GGA-PBE predicts that the (11-20) surface plane of HfSnGe2 in R3m (film 4.3 angstroms in thickness) (remark: doubtful: the cells may differ in a second way, such as a distortion that only some of them made, so their differences needn't come from the stated change) has a vacuum work function of 3.63 eV.

PBE+SOC gives CsRbPtI6 in F-43m (remark: doubtful: the gap is so narrow that the bands may be inverted) a directional harmonic mean hole mass ⟨1/mh*⟩⁻¹ of 0.793 mₑ.

PBE+D3(BJ) predicts that Al4SnGeSi2O14 in Cm has a CBM effective mass of 0.44 mₑ.

PBE+D3(BJ) gives Si substituting for P in Pd3P2S8 in P-3m1 (1 in 4) (remark: doubtful: the moment doesn't fit the electron count, so bands are partly filled on this k-mesh) a calculated max. energy gap near EF of 1.266 eV and a calculated electronic gap between occupied and empty levels of 0.000 eV. In the lab, undoped Pd3P2S8 (trigonal layered kagome, P-3m1) shows a band gap of 2.0 eV (single crystal, optical transmittance).

CHGNet 0.3.0 (machine-learned potential) predicts that Zn4TiSiO8 in F-43m has a B0 of 178 GPa.

GGA-PBE gives the (010) surface plane of orthorhombic nickel monosilicide in Pnma (film 8.4 angstroms in thickness) a mean nearest-neighbour distance of 2.267 Å, a height difference between the highest and lowest nuclei in the film of 6.574 Å and a minimum distance between any two atoms of 2.246 Å.

GGA-PBEsol gives NiCoSi2 in P21 a minimum distance between any two atoms of 2.308 Å.

optB88-vdW gives a film with its surfaces parallel to the (001) planes of barium dichloride (thickness ~9 Å, F replacing the outermost Cl atoms) an electron affinity (EA) of 1.64 eV.

WC gives tungsten-site rhenium (site 1 of 2) in CrMoW2C4 in Pmm2 (with 25% rhenium) a mean density of states in a window of roughly ±0.4 eV centred on EF of 0.214 states/eV per atom.

MACE-MPA-0 (machine-learned potential) predicts that a neutral aluminum vacancy defect (site 3 of 4) in Al4As3Bi in P3m1 (32-atom supercell, referenced to the pure elements) has a defect formation energy of 1.48 eV.

DFT-LDA gives a 2D form of diboron trioxide in R-3c (number of layers: 4) an electron affinity (EA) of 2.99 eV.

HSE06 hybrid DFT gives Si substituting for Sb (site 3 of 4) in a sheet of Sb6SSe4Te4 (5.56% Si) (remark: doubtful) an E_vac − E_VBM of 5.06 eV.

PBE+D3(BJ) predicts that a 2D form of PtSnS4 in C2/m (number of layers: 3) has a calculated smallest valence-to-conduction band gap at the same k-point of 1.010 eV.

r2SCAN meta-GGA gives the (010) surface plane of dicalcium lead tetraoxide in Pbam (film 4.9 angstroms in thickness) an E_vac − E_VBM of 5.17 eV.

SCAN gives palladium-site lithium (site 3 of 3) in Ni2Pd4Ge3 in Amm2 (with 25% lithium) a mean density of states in a window of roughly ±0.4 eV centred on EF of 0.229 states/eV per atom.

GGA-PBEsol gives the (11-20) surface plane of AlInCO in P3m1 (film 5.1 angstroms in thickness) a specific surface energy of 1.28 J/m2.

PBE+D3(BJ) predicts that a 2D form of MoSSe in Pm (1-layer slab) (remark: doubtful) has a CBM effective mass of 0.55 mₑ.

GGA-PBEsol predicts that the (110) surface of chalcopyrite CuGaSe2 in I-42d (3.9 Å film) has an electron affinity (EA) of 3.69 eV. Measurements on CuGaSe2 (I-42d) find an electron affinity of 4 eV.

GGA-PBE predicts that InScO3 in C2/m has a cell length a of 12.10 Å, a b of 3.253 Å, a length of lattice vector c of 6.902 Å, a density ρ of 5.283 g/cm3, a mean nearest-neighbour distance of 2.070 Å and a ∠(a, c) of the conventional cell of 106.0 °.

WC gives a neutral copper vacancy defect (site 1 of 4) in Cu7Pd in Pmmm (periodic cell with 32 atoms) a mean density of states in a window of roughly ±0.4 eV centred on EF of 0.311 states/eV per atom.

GGA-PBEsol predicts that the (111) surface of diamond cubic Si in Fd-3m (9.4 Å film, hydrogen-capped) has an electron affinity (EA) of 3.79 eV.

r2SCAN meta-GGA predicts that Sn substituting for Co in layered LiCoO2 in R-3m (under +2% of biaxial strain in the (0001) plane, 1 in 13) (remark: doubtful: it includes the strain energy of another functional's geometry) has a ΔE_sub of 0.44 eV.

rev-vdW-DF2 predicts that Ge2SSe in Pm has a cell length a of 8.662 Å, a b of 3.794 Å, a length of lattice vector c of 10.84 Å, a density ρ of 4.779 g/cm3, a mean nearest-neighbour distance of 2.495 Å and a ∠(a, c) of the conventional cell of 90.13 °.

WC gives the (100) surface plane of TaTiSi2 in Immm (film 8.9 angstroms in thickness) (remark: doubtful) a mean density of states in a window of roughly ±0.2 eV centred on EF of 0.719 states/eV per atom.

r2SCAN meta-GGA gives Au substituting for Co in CoAl3 in P4/mmm (1 in 8) a mean density of states in a window of roughly ±0.4 eV centred on EF of 0.423 states/eV per atom.

GGA-PBE predicts that phosphorus-site germanium (site 2 of 2) in Al2PSb in Ima2 (1 of 8 replaced) has a cell length a of 8.246 Å, a b of 8.345 Å, a length of lattice vector c of 11.83 Å, a mean distance between the dopant and its 4 nearest neighbours of 2.508 Å and a volume change per atom of 0.798 %.

r2SCAN meta-GGA gives Ge9Si25P2 in Cm (middle pair) (remark: doubtful) a pairwise interaction energy ΔE_int (positive = repulsive) of -0.086 eV.

GGA-PBEsol predicts that Al4GaP4As in R3m has an enthalpy of formation of -0.51 eV per atom.

GGA-PBEsol predicts that the (110) surface plane of In2CuAu3 in P4mm (film 7.5 angstroms in thickness) has a mean nearest-neighbour distance of 2.764 Å, a height difference between the highest and lowest nuclei in the film of 5.350 Å and a minimum distance between any two atoms of 2.676 Å.

GGA-PBEsol predicts that the (11-20) surface plane of HgMnTe2 in R3m (film 4.5 angstroms in thickness) (remark: not the ground state) has an electron affinity (EA) of 4.36 eV.

vdW-DF-cx predicts that the (100) surface plane of t-zirconium(IV) oxide (film 9.1 angstroms in thickness) (remark: doubtful: it includes the strain energy of another functional's geometry) has a specific surface energy of 1.70 J/m2. In the lab, ZrO2 (tetragonal, P42/nmc) shows a mean surface energy of 0.9 J/m² (nanostructure, surface enthalpy, nanocrystalline samples, area from XRD crystallite size, oxide melt solution calorimetry).

GGA-PBE gives Al4CdMgS8 in F-43m an enthalpy of formation of -1.07 eV per atom.